Computed values

compound; space group; case; method; result; experiment
Ti2Ge; #140; Al atom occupying a Ge lattice site, 1 in 8; LDA; DOS near E_F (about ±0.4 eV) 0.794 states/eV per atom; -
InAl4N5; #82; -; r2SCAN; "computed largest E_g near the Fermi energy 3.360 eV; computed gap between the highest occupied and lowest unoccupied levels 3.360 eV"; Al0.8In0.2N (alloy, P63mc): band gap 4.24 eV (film, along c, 300 K, spectroscopic ellipsometry)
Ir3Co; #166; -; LDA; magnetic moment per atom 0.36 μB/atom; -
YZrAs(100) surface; #139; 8.1 Å film; PET-OMAD-S (machine-learned potential); γ_surf 1.42 J/m²; -